Q: What does r²SCAN+D4 give for spinel CdCr2O4 in Fd-3m?
A: The E_f is -2.2 eV/atom.

Q: What does r²SCAN+D4 give for Heusler Co2TiAl in Fm-3m, cubic?
A: The E_f is -0.6 eV/atom.
Measurements on Co2TiAl (Fm-3m) find a formation enthalpy of -220 kJ/mol (powder, 298 K, high-temperature direct synthesis calorimetry).

Task: estimate the r²SCAN+D4 result for Cu4O3 in I41/amd.
Answer: E_f -0.6 eV/atom

Task: estimate the r2SCAN result for orthorhombic MoBr3 (molybdenum tribromide) in Pmmn, orthorhombic.
Answer: a-axis lattice constant 6.196 Å, lattice constant b 11.849 Å and c 6.840 Å
Experiment gives MoBr3 (Pmmn) a = 6.077, b = 11.442, c = 6.605 Å (X-ray diffraction, on the paper's own axes).

Task: estimate the vdW-DF-cx result for malayaite (CaSnSiO5).
Answer: mean atomic volume 12 Å³/atom
Experiment gives CaSnSiO5 (C2/c) a volume of 12.17 Å³/atom (diffraction).

Q: What does LDA give for rock-salt zirconium nitride?
A: The shear modulus (isotropic average) is 167 GPa, the E_iso is 418 GPa, the isotropic Poisson's ratio is 0.256, the elastic modulus C11 is 622 GPa, the elastic modulus C12 is 117 GPa and the elastic modulus C13 is 117 GPa.
In the lab, ZrN (Fm-3m) shows a shear modulus of 153 GPa (rock salt, average shear modulus), a Young's modulus of 510 GPa (fcc), a Poisson's ratio of 0.25, a C11 of 471 GPa (rock salt) and a C12 of 88 GPa (rock salt).

Q: What does r2SCAN give for Hf3Si2 in P4/mbm?
A: The cohesion energy is 6.53 eV/atom.

Task: estimate the revPBE+D3 result for spinel cobalt(II,III) oxide (remark: D3 may have made this false).
Answer: top Γ-point phonon frequency ν_max with the long-range dipole-dipole (LO-TO) correction 637 cm⁻¹

Task: estimate the revPBE result for antiperovskite MgNi3C.
Answer: longitudinal acoustic velocity (v_L) 6.18 km s⁻¹, transverse speed of sound 2.93 km s⁻¹ and θ_D 427 K
When it is measured, the Debye temperature is 287 K (cubic anti-perovskite).

Q: What does PBE+D3 give for rutile manganese(II) fluoride in P4_2/mnm, tetragonal (remark: D3 may have made this false)?
A: The top Γ-point phonon frequency ν_max with the long-range dipole-dipole (LO-TO) correction is 467 cm⁻¹.

Q: What does RPBE give for tetragonal Ta5Ge3 in I4/mcm, tetragonal?
A: The E_f is -0.3 eV/atom.

Q: What does PBE+U give for orthorhombic Ni3(BO3)2 (nickel orthoborate) in Pnnm, orthorhombic?
A: The mean atomic volume is 10 Å³/atom.
Measurements on it find a volume of 9.07 Å³/atom (diffraction).

Task: estimate the r²SCAN0 result for 3C-silver.
Answer: mean atomic volume 17 Å³/atom
Experimentally, it has a volume of 17.06 Å³/atom (diffraction).

Q: What does r2SCAN give for zinc-blende boron phosphide in F-43m, cubic?
A: The mean atomic volume is 12 Å³/atom.
In the lab, BP (F-43m) shows a volume of 11.68 Å³/atom (diffraction).

Q: What does PBE+D3 give for cubic Nd2Zr2O7 (neodymium zirconate) in Fd-3m, cubic (remark: the highest of several)?
A: The zone-centre longitudinal optic mode frequency is 652 cm⁻¹.

Q: What does revTPSS give for cubanite (CuFe2S3) in Pnma?
A: The theoretical band gap is 0.4 eV.